Calculated properties

According to BLYP, SiO2 (silica) [P6_322] has a mean electron mass of 3.97 electron masses. In the lab, SiO2 (amorphous) shows an electron mass of 0.5 m_e (film, tunnelling effective mass, thermally grown thin oxide, Fowler-Nordheim tunnelling).
According to DFT (PBEsol), MnFe3Co [I4mm] has an energy of formation of 0.04 eV per atom.
At the HSE06 hybrid DFT level, ScZrTaO6 [P-31c] (same cell size and shape as ScTiTaO6) shows a theoretical band gap of 5.13 eV.
According to HSE06 hybrid DFT, ordered LaMg3Si0.5Ge0.5 [Amm2] has an energy of formation of -0.37 eV per atom.
At the r2SCAN+rVV10 level, Lu3PdNi2 [P4/mmm] (+1% (100) biaxial strain) shows a density of states within about 0.2 eV of the Fermi level of 0.578 states/eV per atom, an energy relative to the unstrained cell of 1.869 meV/atom and a mean in-plane stress, positive in tension of 1.840 GPa.
According to HSE06+D3(BJ), TaW3S4Se4 [Imm2] (-2.4% (010) biaxial strain) has a volume of 17.5 Å³ per atom.
At the LAK level, ordered Si2.5Ge0.5C2 [Imm2] (-2% uniaxial deformation along [100]) shows a density of states within about 0.2 eV of the Fermi level of 0.082 states/eV per atom.
According to rev-vdW-DF2, BrI [P6_3/mmc] has a volume of 47.7 Å³ per atom.
According to rVV10, C8H14O4 [P1] has a volume of 8.1 Å³ per atom. In the lab, it shows a volume of 8.53 Å³/atom (296 K, diffraction).
According to r2SCAN meta-GGA, GeSe (germanium selenide) [I4/mmm] has a reflectance at 589 nm of 71.28 %, an extinction coefficient at 589 nm of 5.880, a refractive index at 193 nm of 0.718 and an extinction coefficient at 193 nm of 1.339. Measurements on GeSe (Pnma) find a refractive index of 4.25 (at 589 nm).
According to PBEsol+D3(BJ), Li2CdGeS3Se [Cm] (remark: doubtful: it includes the strain energy of another functional's geometry) has an energy of formation of -0.86 eV per atom.
At the HSE06 hybrid DFT level, Mg4La2AuAg [Amm2] (Amm2 order with 44% unlike pairs) (remark: doubtful: it includes the strain energy of another functional's geometry) shows an energy of formation of -0.41 eV per atom.